First-principles data

- TaVWC2 in R3m, on the lattice of HfVWC2: RPBE electronic density of states near the Fermi level (within about 0.2 eV) 0.662 states/eV per atom
- rock-salt ZnS in Fm-3m: DFT (LDA) electronic density of states near the Fermi level (within about 0.2 eV) 0.276 states/eV per atom, average electron speed at the Fermi level 3.751 10⁵ m/s
- B20 AlPt, under 6 GPa: DFT (r2SCAN) (remark: doubtful) electronic density of states near the Fermi level (within about 0.2 eV) 0.146 states/eV per atom
- indium arsenide in P6_3/mmc: BLYP electronic density of states near the Fermi level (within about 0.2 eV) 0.535 states/eV per atom, average electron speed at the Fermi level 6.545 10⁵ m/s
- Gd2CuO4 in I4/mmm, -1.5% uniaxial strain along [110], other dimensions held: DFT (PBEsol) (remark: doubtful) electronic density of states near the Fermi level (within about 0.2 eV) 0.107 states/eV per atom, spin polarisation of the electronic states near the Fermi level 10.64 %
- lanthanum zinc silicide LaZn3Si2 in P6/mmm: DFT (PBE) (remark: doubtful) electronic density of states near the Fermi level (within about 0.2 eV) 0.481 states/eV per atom
- AgAuSb2 in Cmmm: DFT (PBEsol) electronic density of states near the Fermi level (within about 0.2 eV) 0.388 states/eV per atom, average electron speed at the Fermi level 12.32 10⁵ m/s
- Hg2Se2SnTe in P3m1: DFT (PBEsol) electronic density of states near the Fermi level (within about 0.2 eV) 0.259 states/eV per atom
- cobalt copper silicide CoCuSi2 in Pmc2_1, +2% (001) biaxial strain: DFT (r2SCAN) electronic density of states near the Fermi level (within about 0.2 eV) 0.297 states/eV per atom
- lead cadmium sulfide PbCdS2 in P4/mmm, under 1.5 GPa: DFT (PBEsol) electronic density of states near the Fermi level (within about 0.2 eV) 0.150 states/eV per atom, average electron speed at the Fermi level 6.819 10⁵ m/s
- diamond cubic tin: DFT (PBEsol) electronic density of states near the Fermi level (within about 0.2 eV) 0.072 states/eV per atom, Voigt–Reuss–Hill shear modulus 21.11 GPa, E_VRH 54.21 GPa, second-order elastic constant C11 61.85 GPa, second-order elastic constant C12 31.84 GPa, second-order elastic constant C44 26.53 GPa; vs measured: C11 69 GPa (inelastic neutron scattering), C12 29 GPa (diamond), C44 36.2 GPa (gray tin, 300 K); Sn (I41/amd): shear modulus 20.8 GPa, Young's modulus 50 GPa (293 K, annealed)
- NiAs-type IrSn in P63/mmc: optB88-vdW electronic density of states near the Fermi level (within about 0.2 eV) 0.399 states/eV per atom, average electron speed at the Fermi level 7.695 10⁵ m/s
- CoPd intermetallic in P3m1, spin-unpolarized: DFT (r2SCAN) electronic density of states near the Fermi level (within about 0.2 eV) 2.613 states/eV per atom
- VW2Ge3Si3 in I4mm: DFT (PBEsol) electronic density of states near the Fermi level (within about 0.2 eV) 0.301 states/eV per atom
- GaSbTe3 in Cm, under 1 GPa: PBE+D3(BJ) electronic density of states near the Fermi level (within about 0.2 eV) 0.361 states/eV per atom
- Cl2P2TiZr, freestanding sheet, under an in-plane biaxial strain of +1%: DFT (PBE) (remark: doubtful) electronic density of states near the Fermi level (within about 0.2 eV) 0.105 states/eV per atom
- PtNi3Ge2Si2 in Pm, +3.6% biaxial strain in the (100) plane, other dimensions held: AM05 electronic density of states near the Fermi level (within about 0.2 eV) 0.353 states/eV per atom, E(ε) − E(0) 35.53 meV per atom, average in-plane stress (σxx + σyy)/2 (tensile > 0) 10.66 GPa
- fcc gold: DFT (PBE) electronic density of states near the Fermi level (within about 0.2 eV) 0.281 states/eV per atom, average electron speed at the Fermi level 13.50 10⁵ m/s, Voigt–Reuss–Hill shear modulus 20.59 GPa, E_VRH 59.01 GPa, second-order elastic constant C11 162.2 GPa, second-order elastic constant C12 137.9 GPa; vs measured: shear modulus 28 GPa (fcc, 293 K), Young's modulus 80 GPa (fcc, 293 K), C11 189 GPa (fcc), C12 157 GPa (single crystal, 298 K, adiabatic)
- titanium niobium molybdenum nitride TiNb2MoN4 in P-3m1, -1% (0001) biaxial strain: rev-vdW-DF2 electronic density of states near the Fermi level (within about 0.2 eV) 0.377 states/eV per atom
- 3R-niobium disulfide in R3m: DFT (r2SCAN) electronic density of states near the Fermi level (within about 0.2 eV) 0.847 states/eV per atom, average electron speed at the Fermi level 2.451 10⁵ m/s
- hafnium zirconium nitride HfZr4N5 in I4/m: DFT (PBE) electronic density of states near the Fermi level (within about 0.2 eV) 0.349 states/eV per atom
- CdSSnTe in R3m: DFT (PBE) (remark: doubtful) electronic density of states near the Fermi level (within about 0.2 eV) 0.083 states/eV per atom
- tungsten vanadium oxide WVO4 in I-4m2, relaxed from I-4m2: PBE+U electronic density of states near the Fermi level (within about 0.2 eV) 0.361 states/eV per atom, spin polarisation of the electronic states near the Fermi level 76.91 %, max. atomic spin moment ms 2.112 Bohr magnetons
- CGe2Pb in P3m1, under 4 GPa: rev-vdW-DF2 electronic density of states near the Fermi level (within about 0.2 eV) 0.455 states/eV per atom, average electron speed at the Fermi level 7.284 10⁵ m/s